Computed values

Mg6Pb2SSe4Te3 [Fmm2], (001)-plane biaxial strain: -3%, cell clamped out of plane
functional: CHGNet 0.3.0 (machine-learned potential)
strain-induced change in total energy: 12.25 meV per atom
⟨σ_∥⟩ (tension positive): -2.039 GPa

AtNdO [P4/nmm]
functional: r2SCAN+D3(BJ)
volume per atom: 26 A^3/atom

CoInS7Y3 [P6_3]
functional: DFT (PBEsol)
largest on-site spin moment: 0.789 μ_B

copper molybdate-III, (001) biaxial strain, ε = +1%
functional: DFT (PBEsol)
magnetic moment per atom: 0.0 μB/atom

OTi6 [P-31c], (0001) biaxial strain, ε = +2%
functional: SevenNet-0 (machine-learned potential)
volume per atom: 16 A^3/atom
lab value: unstrained OTi6 (P-31c): volume = 15.49 Å³/atom (diffraction)

Cd4S5Zn [R3m]
functional: DFT (PBEsol)
formation enthalpy: -0.6 eV atom⁻¹

CdS2Se2Zn3 [Pmm2]
functional: DFT-LDA
electron effective mass m*: 0.12 m_0

CoFe3Mn3Pt [P4mm], (001)-plane biaxial strain: +1.5%, cell clamped out of plane
functional: DFT (PBEsol)
remark: doubtful
average nearest-neighbor distance: 2.456 Å
smallest first-neighbour distance of iron: 2.457 Å
longest Fe bond length in the first coordination shell: 2.605 Å

CaO8Pd4 [R-3m], (0001) biaxial strain, ε = +3%
functional: r2SCAN meta-GGA
cell parameter a: 6.375 Å
c-axis lattice parameter: 16.00 Å
ρ_calc: 5.254 g/cc
average nearest-neighbor distance: 2.085 Å
smallest first-neighbour distance of oxygen: 2.041 Å
longest O bond length in the first coordination shell: 2.185 Å

rock-salt tin telluride, ε_[111] = +1%, uniaxial
functional: mBJ
strong-absorption edge at α = 10 × 10⁴ cm⁻¹: 0.822 eV
spectral reflectance at 589 nm: 72.81 %
refractive index at 589 nm: 3.049
imaginary part of the refractive index at 589 nm: 5.334
refractive index at 193 nm: 1.515
imaginary part of the refractive index at 193 nm: 1.702
lab value: unstrained SnTe (Fm-3m): refractive index = 6.5

FeMn3Si4Y2 [P-4m2], [001]–[110] shear strain: +3%
functional: DFT (PBEsol)
D(E) averaged from about 0.2 eV below to about 0.2 eV above E_F: 0.496 states/eV per atom
spin polarisation near the Fermi level: -10.16 %
largest on-site spin moment: 1.965 μ_B
strain-induced change in total energy: 3.981 meV per atom
shear stress: 2.867 GPa

IrNbTa [Fmmm]
functional: SevenNet-l3i5 (machine-learned potential)
G_H: 19.31 GPa
Hill Young's modulus E_H: 56.23 GPa
Poisson's ratio ν_H in the Hill approximation: 0.456
longitudinal sound velocity v_l (polycrystalline): 4.044 km/s
polycrystalline transverse sound velocity: 1.153 km/s
elastic Debye temperature θ_D: 150.0 K